DFT results

Crystal & Symmetry & System & measured & Functional & Result \\
\hline
Nb2CAs MAX phase & - & - & bulk modulus = 224 GPa (MAX phase) & r²SCAN0 & bulk modulus 236 GPa \\
O6 Rb1 Te2 Y1 & Pnma & r²SCAN-relaxed geometry & - & evGW0 & computed least direct gap 5.62 eV \\
B6P & R-3m & - & Debye temperature = 1160 K (boron carbide type, from elastic constants, sound velocities) & HSEsol & Debye temperature 1403 K \\
wurtzite-stannite Cu2CdGeS4 & Pmn21 & - & - & OFR2 & formation energy -0.46 eV/atom \\
Br3 In1 & C2/m & - & volume = 30.33 Å³/atom (diffraction) & LDA & volume 29.1 Å³/atom \\
F1 Li1 & - & r²SCAN-relaxed geometry & cohesive energy = 854.33 kJ/mol (298.15 K, atomisation enthalpy at 298 K) & diffusion Monte Carlo & cohesive energy 4.44 eV per atom \\
Ba1 Nd2 O5 Zn1 & I4/mcm & - & - & HSE06 & electronic permittivity 4.16 \\
Al2 O4 Sr1 & P2_1 & - & a = 8.444, b = 8.822, c = 5.16 Å (298 K, powder diffraction, on the paper's own axes) & HSEsol & lattice constant a 5.130 Å; lattice constant b 8.744 Å; lattice constant c 8.381 Å; cell angle β 93.59 degrees \\
Eu3 S9 Sb4 & Pnma & - & - & LDA & magnetic moment 1.29 μB/atom \\
Au2 Zr1 & I4/mmm & - & - & HSE06 & magnetic moment 0.10 μB/atom \\
Ca3Ga3TaSi2O14 & P321 & - & - & r²SCAN+rVV10 & computed band gap 4.77 eV \\
perovskite KMgF3 & - & - & C44 = 49.83 GPa & PBE0 & elastic constant C33 136 GPa; elastic constant C44 48.1 GPa; elastic constant C66 48.1 GPa \\
Cu4O3 & I41/amd & - & volume = 12.09 Å³/atom (diffraction) & PBE0 & volume 12.0 Å³/atom \\
sillenite Bi12TiO20 & - & - & volume = 16.09 Å³/atom (293 K, diffraction) & revPBE+D3 & volume 15.9 Å³/atom \\
θ-Fe4Al13 & C2/m & - & a = 15.495, b = 8.084, c = 12.491 Å (monoclinic, powder XRD, on the paper's own axes) & vdW-DF2 & lattice constant a 15.582 Å; lattice constant b 8.141 Å; lattice constant c 12.584 Å; cell angle β 107.78 degrees \\
Al3 Pt2 & P-3m1 & - & formation enthalpy = -475 kJ/mol (quoted from the de Boer and Pretorius compilations) & PBE & formation energy -0.99 eV/atom \\